Computed values

| compound | symmetry | system | experiment | theory | remark | result |
|---|---|---|---|---|---|---|
| Li2O | Pn-3m, No. 224 | - | - | PBEsol | doubtful: the cell is unstable against strain in DFT | elastic modulus C11 49.32 GPa; elastic modulus C12 54.38 GPa; elastic modulus C44 33.77 GPa |
| HfTaNbC3 | I4mm, No. 107 | - | - | PBEsol | - | ρ0 × λ (∥ c) 8.589 10⁻¹⁶ Ω m² |
| zinc blende GaAs | - | (001)-plane biaxial strain: -1% | unstrained GaAs (F-43m): density 5.32 g/cm³ (semi-insulating) | PBE | - | crystallographic density Dx 5.064 g/cm³; ⟨dNN⟩ 2.488 Å; shortest As–neighbor distance in the first coordination shell 2.488 Å; longest center-to-vertex distance in the As coordination polyhedron 2.488 Å; out-of-plane strain ε⊥ for the (001) orientation 0.870 % |
| β-Sn | - | - | volume 27.05 Å³/atom (diffraction) | revTPSS | - | V/N 26.6 Å³ per atom |
| HfZr2Nb2N5 | R3m | at 4 GPa | - | r2SCAN | - | V/N 11.3 Å³ per atom |
| Na2LaYO4 | C2/m, No. 12 | uniaxial [100] strain of -3% | - | PBEsol | - | directional harmonic mean hole mass ⟨1/mh*⟩⁻¹ 1.422 m0; E(ε) − E(0) 3.777 meV atom⁻¹; uniaxial stress (+ tensile, − compressive) -2.712 GPa |
| Ni3Fe | I4/mmm | +0.75% uniaxial strain along [110] | unstrained Ni3Fe (Pm-3m): volume 11.14 Å³/atom (diffraction) | MACE-MPA-0 (machine-learned potential) | - | V/N 11.2 Å³ per atom |
| Ta3Ni2Si | Fd-3m | at 2.5 GPa | - | PBEsol | - | V/N 14.0 Å³ per atom |